Within PBEsol, L12 Zr3Al is found to have an average volume per atom of 20.3 A^3/atom. When Zr3Al (Pm-3m) is measured, the volume is 21.18 Å³/atom (diffraction).

Within HSE06, MgGa2O4 in R-3m, no. 166 is found to have an average volume per atom of 11.5 A^3/atom.

CsYZnSe3 in Cmcm, no. 63 was studied in r2SCAN, where its average volume per atom equals 30.5 A^3/atom. In the lab, it shows a volume of 29.82 Å³/atom (153 K, diffraction).

Th3ZrO8 in I-42m, no. 121 was studied in r2SCAN, where its average volume per atom equals 14.2 A^3/atom.